Q: What does r2SCAN give for α-magnesium antimonide (-1.5% biaxial strain parallel to (0001))?
A: The mean atomic volume is 25.6 Å^3/atom.
Measurements on unstrained Mg3Sb2 (P-3m1) find a volume of 26.18 Å³/atom (diffraction).

Q: What does optB88-vdW give for B1 zirconium nitride (at 7.5 GPa)?
A: The mean atomic volume is 11.8 Å^3/atom.
As measured, ZrN (Fm-3m) at ambient pressure has a volume of 11.99 Å³/atom (diffraction).